Computed values

| Crystal | Symmetry | System | Method | Remark | Highest Γ-point phonon frequency [cm^-1] | measured |
|---|---|---|---|---|---|---|
| As8Ge4MgZn3 | P1 | - | DFT-HSE06 | without LO-TO splitting | 314 | - |
| Ca4CdAs | P4/mmm | - | DFT-PBEsol | without LO-TO splitting | 190 | - |
| Sn3NiN | Cmcm | - | PET-OMat-S (machine-learned potential) | without LO-TO splitting | 281 | - |
| BeZnTe2 | R3m | +3% biaxial strain in the (0001) plane | DFT-PBEsol | without LO-TO splitting | 462 | - |
| CGeSn6 | P3m1 | under biaxial strain of +1.2% in the (0001) plane | PET-MAD-S 1.6 (machine-learned potential) | without LO-TO splitting | 540 | - |
| Au2Si2Y | I4/mmm | - | DFT-HSE06 | without LO-TO splitting | 485 | - |
| Cl4GaIn2Na | P2/m | - | DFT-PBEsol | without LO-TO splitting | 162 | - |
| K3ScNb2O8 | P-3m1 | on the lattice of K3LuNb2O8 | DFT-r2SCAN | without LO-TO splitting | 888 | - |
| AsBiMg2Sr | P3m1 | - | DFT-r2SCAN | without LO-TO splitting | 260 | - |
| Cd2S2Te3Zn3 | R3m | under biaxial strain of +0.8% in the (0001) plane | DFT-PBEsol | without LO-TO splitting | 309 | - |
| KCd4Sb3 | P4/mmm | - | DFT-PBEsol | without LO-TO splitting | 146 | - |
| CoGeTa | P4/nmm | - | DFT-HSE06 | without LO-TO splitting | 335 | - |
| Al2O5Si | Cmcm | - | r2SCAN+D3(BJ) | without LO-TO splitting | 1015 | - |
| PSeTa | Immm | - | optB88-vdW | without LO-TO splitting | 343 | - |
| antiperovskite Ca3SnO | Pm-3m | +1.5% biaxial strain in the (111) plane | DFT-HSE06 | without LO-TO splitting | 282 | - |
| AlLuOY2 | P4/mmm | - | DFT-PBEsol | without LO-TO splitting | 434 | - |
| AlCTa2 MAX phase | - | - | DFT-HSE06 | without LO-TO splitting | 693 | - |
| Ba2Cd2P2O | I4/mmm | on the lattice of Ba2Sr2P2O | DFT-PBEsol | without LO-TO splitting | 338 | - |
| CFe2Ga2Y | P4/mmm | under biaxial strain of +3% in the (001) plane | DFT-r2SCAN | without LO-TO splitting | 419 | - |
| AlTiZn | P-6m2 | - | HSEsol | without LO-TO splitting | 370 | - |
| chalcopyrite zinc tin arsenide | I-42d | uniaxial strain ∥ [001]: -2.4% | DFT-HSE06 | without LO-TO splitting | 237 | - |
| Fe2MnPt3 | P4/mmm | - | DFT-HSE06 | not the ground state; doubtful: the result may have an error that comes from the set-up or the analysis; without LO-TO splitting | 196 | - |
| CaNi4O8 | R-3m | - | SevenNet-l3i5 (machine-learned potential) | without LO-TO splitting | 546 | - |
| HfSe3TeZr | P3m1 | - | rVV10 | without LO-TO splitting | 236 | - |
| C2HgN2S2 | C2/m | at 0.5 GPa | optPBE-vdW | without LO-TO splitting | 2102 | C2HgN2S2 (C2/m) at ambient pressure: highest zone-centre phonon 2112 cm⁻¹ (Raman spectroscopy) |
| BiS2Ti | P-6m2 | - | DFT-r2SCAN | without LO-TO splitting | 390 | - |
| Ir3Ti4W | I4/mmm | - | DFT-PBEsol | without LO-TO splitting | 351 | - |
| As7Ga6In | R3m | - | DFT-r2SCAN | without LO-TO splitting | 280 | - |
| AlRh2Si2 | P-3m1 | at the lattice parameters of Ni2AlSi2 | MACE-MPA-0 (machine-learned potential) | without LO-TO splitting | 530 | - |
| B2C2Ca | I4/mcm | - | DFT-PBEsol | without LO-TO splitting | 1307 | - |
| Se6Ti2Zr | R-3 | - | r2SCAN+D3(BJ) | without LO-TO splitting | 286 | - |
| AgBiIn2S2 | I-4m2 | - | DFT (LDA) | without LO-TO splitting | 271 | - |